rhombohedral GeSi7 in R3m, (0001) in-plane biaxial strain of -3% by PET-OMAD-S (machine-learned potential) → volume 19.4 Å³ per atom
tetragonal Ba2SrTi3O9 in P4mm, (001) in-plane biaxial strain of -1.2% by DFT-PBEsol → electron band mass 0.57 m0
monoclinic NaY2ScS4 in C2/m, uniaxial [010] strain of +3%, laterally clamped by PET-MAD-S 1.6 (machine-learned potential) → total energy per atom referenced to zero strain 6.995 meV per atom, longitudinal stress in uniaxial tension (+) or compression (−) 3.491 GPa
Bi2Te2Se, sheet, +0.8% biaxial strain in its plane by PBEsol+D3(BJ) → electron band mass 0.09 m0
hexagonal SrLaCu10 in P6/mmm by SevenNet-0 (machine-learned potential) → C44 33.74 GPa
Cu4O2SeS in P2, -2.25% biaxial strain in the (001) plane by DFT-PBEsol → unit-cell edge length a 4.362 Å, b-axis lattice constant 4.349 Å, c lattice constant 5.815 Å, density 5.980 g/cc, mean nearest-neighbour distance 2.028 Å, min. S–1NN distance 2.267 Å
orthorhombic BaTiO3 in Amm2, (100) in-plane biaxial strain of -1% by DFT-PBEsol (remark: without LO-TO splitting) → highest phonon wavenumber at q = 0 (without LO–TO splitting) 509 cm^-1; vs measured: unstrained BaTiO3 (Amm2): highest zone-centre phonon 532 cm⁻¹ (Raman scattering)
SiC3 in P-4m2, +3% biaxial strain in the (001) plane by DFT-PBEsol → volume 8.3 Å³ per atom
orthorhombic Rb5Cl3Br2 in Immm, keeping the K5Cl3Br2 lattice by DFT-PBEsol → mean nearest-neighbour distance 3.145 Å, average of the 6 shortest interatomic distances from the Rb site 3.188 Å
orthorhombic In7GaP4As4 in Pmm2 by PET-MAD-S 1.6 (machine-learned potential) → volume 26.3 Å³ per atom
tetragonal ZnCd3Se4 in I-42m, -1.6% [110] uniaxial strain by DFT (LDA) → total energy per atom referenced to zero strain 0.658 meV per atom, longitudinal stress in uniaxial tension (+) or compression (−) -0.605 GPa
trigonal Ag2MnN2 in P-3m1 by DFT-PBEsol → density of states within about 0.2 eV of the Fermi energy 0.394 states/eV per atom, DOS spin polarization near EF 35.50 %, maximum local spin moment 2.204 μ_B
orthorhombic TaZn2 in Cmmm, +1.6% [001] uniaxial strain by PW91 → density of states within about 0.2 eV of the Fermi energy 0.284 states/eV per atom
δ-AuSn by DFT (LDA) → density of states within about 0.2 eV of the Fermi energy 0.330 states/eV per atom, Fermi-surface average of vF 11.37 10⁵ m/s
MgCdS2 in R-3m, -1.5% biaxial strain in the (0001) plane by PET-OMat-S (machine-learned potential) → volume 19.0 Å³ per atom
monoclinic K2Hg3Pb2S8 in C2 by r2SCAN+D3(BJ) → volume 28.2 Å³ per atom